Computed values

SG4 gives Sc3RuGa3Ge2 (P31m) a density of states within about 0.4 eV of the Fermi energy of 0.332 states/eV per atom.
vdW-DF2 gives a slab cut parallel to the (110) plane of intermetallic Y4PtIn3 (with a thickness of about 10 Å, orientation given in the ordered crystal's own axes) a density of states within about 0.2 eV of the Fermi energy of 0.793 states/eV per atom.
r2SCAN+rVV10 gives Cr_Fe^{0} in iron chromium oxide (FeCr2O4) (Cmcm) (supercell of 42 atoms) a theoretical largest energy gap near the Fermi level of 0.611 eV and a theoretical energy separation between the highest filled and lowest empty states of 0.337 eV. Experiment gives undoped FeCr2O4 (Fddd) a band gap of 2.5 eV (single crystal, 10 K, optical conductivity onset from reflectivity).
r2SCAN+D3(BJ) predicts that the (11-20) surface plane of tantalum vanadium nitride (Ta3VN4) (P-6m2) (5.8 Å thick film) has a maximum local spin moment of 1.113 μB.
WC predicts that Pb substituting for In (site 4 of 6) in Au5Ag2In6Sb2 (P1) (1 in 12) (remark: doubtful: it includes the strain energy of another functional's geometry) has an energy of substitution of 0.42 eV.
LDA predicts that Nb substituting for Ta in TaCoNiAl (F-43m) (1 in 8) (remark: doubtful: it includes the strain energy of another functional's geometry) has an energy of substitution of 0.16 eV.
r²SCAN predicts that V_Ag^{0} in intermetallic AgCu7 (P2/m) (supercell of 32 atoms) has a mean radial shift ⟨Δr⟩ of the defect's first neighbours (negative if inward) of -0.060 Å and a maximum host-atom displacement Δr_max of 0.156 Å.
HISS+SOC predicts that the (010) surface of Cd2HgO3 (Imm2) (5.4 Å film) has a theoretical energy band gap of 1.89 eV.
r²SCAN gives Bi substituting for Sn (site 3 of 3) in MgLa2Pt3Sn4 (C222) (1 in 12) an a-axis lattice constant of 6.397 Å, a b of 6.379 Å, a lattice constant c of 11.48 Å, a mean dopant-site bond length (CN = 5) of 2.896 Å and a per-atom volume change ΔV/V_0 of 0.887 %.
r2SCAN+rVV10 predicts that intermetallic Rh2Co5RuNi4 (Cm) has a density of states within about 0.4 eV of the Fermi energy of 0.901 states/eV per atom, a spin polarisation of the electronic states near the Fermi level of -49.13 % and a maximum local spin moment of 2.077 μB.
HISS gives TaSn3S2Se6 (P3m1) a density of states within about 0.4 eV of the Fermi energy of 0.167 states/eV per atom.
GGA-PBEsol gives the (110) surface plane of intermetallic Ti4FePd3 (P4/mmm) (8.0 Å thick film) an electron work function of 4.19 eV.
r²SCAN predicts that the (10-11) surface plane of hafnium carbide (Hf2C) (R-3m) (11.1 Å thick film) has a density of states within about 0.2 eV of the Fermi energy of 0.588 states/eV per atom.
r²SCAN gives GaAl2BP4 (P3m1) a theoretical lowest direct bandgap of 1.069 eV.
r2SCAN+rVV10 predicts that the (10-10) surface of Sc4PdCu2Ga (R-3m) (6.6 Å film) has a γ_surf of 1.71 J/m2.
GGA-PBEsol gives gadolinium manganese iron silicide (Gd4MnFe3Si4) (I-42m) a V/N of 17.5 Å³ per atom.
r2SCAN+D3(BJ) predicts that AuSe6Br2 (P-1) (remark: doubtful: the average over energy may be far from the value at the Fermi level itself, and can even change the other way) has a density of states within about 0.4 eV of the Fermi energy of 0.291 states/eV per atom.
HSE gives Hf_Al in zinc-blende AlN (12.5% Hf-doped) a theoretical largest energy gap near the Fermi level of 4.276 eV and a theoretical energy separation between the highest filled and lowest empty states of 0.000 eV. In experiments on undoped AlN (zinc blende, F-43m), the band gap is 5.34 eV (indirect).
PET-OMAD-S (machine-learned potential) predicts that V_S^{0} (site 4 of 8) in cadmium mercury zinc sulfide (Cd3Hg4ZnS8) (Pm) (32-atom supercell, referenced to the pure elements) has an energy of formation of 1.60 eV.
GGA-PBEsol predicts that SmTl9Te6 (I4/m) has a density of states within about 0.4 eV of the Fermi energy of 0.750 states/eV per atom, a spin polarisation of the electronic states near the Fermi level of 64.90 % and a maximum local spin moment of 5.383 μB.
GW (G₀W₀@r2SCAN) gives β-V2O5 a theoretical largest energy gap near the Fermi level of 2.881 eV and a theoretical energy separation between the highest filled and lowest empty states of 2.881 eV. When V2O5 (Pmmn) is measured, the band gap is 2.23 eV.
r²SCAN gives the (010) surface plane of CdZn4S2Te3 (Cm) (6.2 Å thick film) an ionization potential (IP) of 5.75 eV.
MACE-MPA-0 (machine-learned potential) predicts that BaSrLaFeO6 (F-43m) (remark: not the ground state; doubtful: the cell and its end members may not have kept one structure) has a mixing energy relative to Ba2LaFeO6 and Sr2LaFeO6 in the Fm-3m structure of 2.074 meV per atom.
r2SCAN+SOC predicts that V_Zn^{0} (next to 8 Rh, 1 Sb and 5 Zn) in rhodium zinc antimonide (Rh4Zn3Sb) (I4/mmm) (32-atom supercell, referenced to the pure elements) has an energy of formation of 2.12 eV.